Crystal  Symmetry  Case  Theory  Remark  Result  measured
Ru-Rh compound Ru5Rh2  No. 12  -  r2SCAN  -  average volume per atom 13.6 Å3/atom  -
B2 CoFe  -  (1 1 0)-oriented surface, 4.0 Å thin film  PBEsol  -  mean density of states in a window of roughly ±0.2 eV centred on E_F 0.804 states/eV per atom; DOS spin polarization near E_F -54.63 %; largest atomic spin magnetic moment 2.795 Bohr magnetons  -
willemite-II Si3N4  -  germanium incorporated on the nitrogen sublattice (Ge(N)), substituted fraction x = 1/16  LDA  -  total spin moment per cell 0.998 Bohr magnetons; largest atomic spin magnetic moment 0.365 Bohr magnetons  -
PbAl2S4 (lead aluminum sulfide)  No. 66  -  PBEsol  -  theoretical widest gap in the density of states around E_F 2.591 eV; theoretical energy separation between the highest filled and lowest empty states 2.591 eV  -
YN  -  (001) film, about 12 Å thick, with La for the outermost Y  PBE  doubtful: the gap is so narrow that the bands may be crossed or inverted  theoretical smallest direct gap 0.144 eV  -
In3Al2P2As3  No. 160  (11-20)-oriented surface, 4.1 Å thin film  r2SCAN  -  average nearest-neighbor distance 2.420 Å; distance between the top and bottom atomic planes of the slab 2.896 Å; shortest nearest-neighbor distance 2.319 Å  -
InGaZnO4 (indium gallium zinc oxide)  No. 160  magnesium incorporated on the zinc sublattice (Mg(Zn)), substituted fraction x = 1/7  r2SCAN  -  substitution energy E_sub -2.63 eV  -
SiO2  No. 1  -  PBEsol  -  a-axis lattice constant 4.938 Å; lattice constant b 7.110 Å; unit-cell edge length c 7.120 Å  -
Ag-Al compound AgAl  No. 187  (11-20)-oriented surface, 5.9 Å thin film  PBE+D3(BJ)  doubtful  mean density of states in a window of roughly ±0.2 eV centred on E_F 0.314 states/eV per atom  -
WMoIrCoCu4  No. 38  -  MS2  -  mean density of states in a window of roughly ±0.4 eV centred on E_F 0.861 states/eV per atom  -
VO2 (vanadium oxide)  -  (100)-cut slab, thickness ≈ 11 Å, Se substituted for the outermost O  HSE06+D3(BJ)-ATM  -  theoretical energy gap 0.00 eV  -
Ge3Si  No. 156  neutral vacancy on the germanium sublattice (V(Ge)) (site 6 of 9), 48-atom simulation cell  PBE  doubtful  total spin moment per cell 0.173 Bohr magnetons; largest atomic spin magnetic moment 0.087 Bohr magnetons  -
Ag3AsS4  No. 31  -  PBEsol  -  formation energy -0.09 eV per atom  -
2H-WTe2  -  nanosheet, 2-layer  rVV10  -  theoretical energy gap 0.95 eV  WTe2 (1T', 6-layer polytype): band gap 0.06 eV (quantum spin Hall monolayer on bilayer graphene/6H-SiC, scanning tunneling spectroscopy)
columbite TiO2  -  (0 1 0)-oriented surface, 11.0 Å thin film  Buckingham (force field)  -  specific surface energy 1.85 J m⁻²  TiO2 (rutile, P42/mnm): mean surface energy 2.2 J/m² (calorimetry)
LaIr3B2 (lanthanum iridium boride)  No. 191  neutral vacancy on the lanthanum sublattice (V(La)), 36-atom simulation cell  r2SCAN  -  mean outward displacement of first-shell atoms from the defect site -0.038 Å; greatest distance moved by any host atom 0.395 Å  -
Co2PBr  No. 187  (11-20)-oriented surface, 4.9 Å thin film  PBEsol  -  electron work function 4.73 eV  -
ZnTe  F-43m  (110) surface, 13.1 Å film  HSE06@PBE  -  conduction band minimum below the vacuum level 3.21 eV  ZnTe (zincblende, F-43m): electron affinity 3.53 eV (300 K)
Li4MgHg2Ge (lithium magnesium mercury germanide)  No. 160  (11-20)-oriented surface, 6.8 Å thin film  PBEsol  doubtful  mean density of states in a window of roughly ±0.2 eV centred on E_F 0.407 states/eV per atom  -
AlSb (aluminum antimonide)  -  neutral vacancy on the antimony sublattice (V(Sb)), 54-atom simulation cell, Sb-rich chemical potentials  PBE+D4  doubtful: it includes the strain energy of another functional's geometry  formation energy E_f 3.48 eV  -
MoSeTe  No. 160  -  r2SCAN+D3(BJ)  -  average volume per atom 22.8 Å3/atom  -
orthorhombic NiSi  No. 62  (1 0 0)-oriented surface, 5.2 Å thin film  LDA  doubtful: it includes the strain energy of another functional's geometry  specific surface energy 2.54 J m⁻²  -
Y-Hf-Zr compound YHf2Zr  No. 25  neutral vacancy on the hafnium sublattice (V(Hf)) (next to 6 Hf, 2 Y and 4 Zr), 32-atom supercell, referenced to the pure elements  PET-OMat-S (machine-learned potential)  -  formation energy E_f 2.31 eV  -
GaAlAs2 (gallium aluminum arsenide)  No. 156  (11-20)-oriented surface, 8.0 Å thin film  PBEsol  -  conduction band minimum below the vacuum level 3.85 eV  -
WVS4 (tungsten vanadium sulfide)  No. 59  nanosheet, 1L nanosheet  LDA  doubtful: it includes the strain energy of another functional's geometry  energy of cleavage 0.27 J m⁻²  -
Al2SeS  -  antimony incorporated on the selenium sublattice (Sb(Se)) in a sheet, substituted fraction x = 1/9  PBE  -  substitution energy E_sub 2.84 eV  -
NiAsSe  No. 198  (0 0 1)-oriented surface, 5.9 Å thin film  PET-OMat-S (machine-learned potential)  -  specific surface energy 0.44 J m⁻²  -
wurtzite AlAs  -  -  PBEsol  -  a-axis lattice constant 4.008 Å; unit-cell edge length c 6.587 Å; calculated density 3.692 g/cm3; average nearest-neighbor distance 2.457 Å; average nearest-neighbor distance around Al (CN = 4) 2.460 Å  AlAs (zincblende, F-43m): density 3.74 g/cm³ (300 K)
zinc-blende CdSe  No. 216  -  bond-order (force field)  -  average volume per atom 27.6 Å3/atom  CdSe (P63mc): volume 28.05 Å³/atom (diffraction)
Al4P3As  No. 38  -  PBE  -  formation energy -0.59 eV per atom  -
α-GeTe  No. 160  -  PBE  -  theoretical widest gap in the density of states around E_F 0.410 eV; theoretical energy separation between the highest filled and lowest empty states 0.410 eV  optical gap 0.8 eV (crystalline, approximate absorption edge, probably Burstein-shifted above the true gap)
Al2O3  R3m  Cl substituting for O (site 2 of 3), 1 in 21  LDA  -  theoretical widest gap in the density of states around E_F 3.716 eV; theoretical energy separation between the highest filled and lowest empty states 0.000 eV  undoped Al2O3 (phase not stated): band gap 8.8 eV (direct)